Compound	Space group	System	Functional	Remark	Result	observed
potassium yttrium gallium antimonide (KYGa2Sb2)	Pmm2	-	SevenNet-l3i5 (machine-learned potential)	doubtful: it relaxed to a cell whose proportions differ from the given one's by over 8%; without LO-TO splitting	highest zone-center phonon 189 cm⁻¹	-
ordered LiTa0.5Nb0.5O3	R3	R3-ordered, unlike-pair fraction 77%	PBEsol	-	formation energy -2.68 eV per atom	-
ordered Ga0.75Al0.25As	P3m1	+1.5% (0001) biaxial strain, out-of-plane dimension fixed	PBE0@PBE	-	calculated band gap 1.82 eV	Ga0.75Al0.25As (alloy, F-43m): band gap 1.81 eV (film, 300 K, direct, reflectivity)
ordered In0.5Ga0.5AlO3	Pm	-	PBEsol	-	lattice constant a 5.989 Å; lattice constant b 3.052 Å; lattice constant c 12.15 Å; density 5.160 g/cm³; mean distance to the nearest neighbour 1.868 Å; β of the conventional cell 104.1 °	-
zabuyelite (lithium carbonate)	-	-2.25% (100) biaxial strain, out-of-plane dimension fixed	HSE06@PBE	-	calculated smallest direct gap 7.418 eV	unstrained Li2CO3 (C2/c): optical gap 7.5 eV (roughly, between 7.1 and 7.6 eV by the onset's assumed shape, at 295 K, by reflection electron energy loss spectroscopy)
ordered YGa0.5Al1.5N3	P3m1	-	LDA	-	electron effective mass 0.41 electron masses	-
ordered Ba0.5Sr0.5TiO3	I4mm	-	MACE-MPA-0+D3(BJ) (machine-learned potential)	-	formation energy -3.35 eV per atom	-
SSeW	-	two-dimensional crystal	PBE	doubtful	electron affinity 3.21 eV	-